Calculated properties

TM gives delafossite AlAgO2 in R-3m, No. 166 (+2.4% (10-10) biaxial strain) a theoretical Eg of 1.27 eV. In experiments on unstrained AlAgO2 (3-layer polytype, R-3m), the band gap is 3.2 eV (powder, diffuse reflectance). HSE gives Si-III (P = 3 GPa) a theoretical Eg of 0.00 eV. In experiments on Si (Ia-3) at ambient pressure, the band gap is 0.03 eV (far-infrared transmission). sX-LDA gives ordered InP0.5As0.25Sb0.25 in P-4m2, No. 115 (remark: doubtful: the gap is so narrow that the bands may be crossed or inverted) a theoretical Eg of 0.09 eV. HSE03+SOC gives Al3Cu2CoCa3Sr3 in Cm, No. 8 (P = 0.5 GPa) a theoretical Eg of 0.00 eV. HSE gives PTeSe in C2/m, No. 12 (remark: doubtful) a theoretical Eg of 0.26 eV. r²SCAN predicts that Zn2Ga2Sn in P-3m1 has a theoretical Eg of 0.00 eV. HSE gives GaAl2P2As in P3m1 (+2% uniaxial strain along [11-20]) a theoretical Eg of 1.97 eV. HSE gives CuAlS2 in R-3m a theoretical Eg of 2.55 eV. Experiment gives CuAlS2 (chalcopyrite) a band gap of 3.5 eV (approximate). GGA-PBEsol gives NaLiLaYTe4 in P2/m a theoretical Eg of 1.05 eV. PBE0-1/3 gives SnGeSi4 in P3m1, No. 156 (P = 2 GPa) a theoretical Eg of 1.69 eV. HSE predicts that LiCsTeCl6 in P312, No. 149 has a theoretical Eg of 3.92 eV. mBEEF gives ordered BaAg4Zn0.5Hg0.5 in P-6m2, No. 187 a theoretical Eg of 0.00 eV.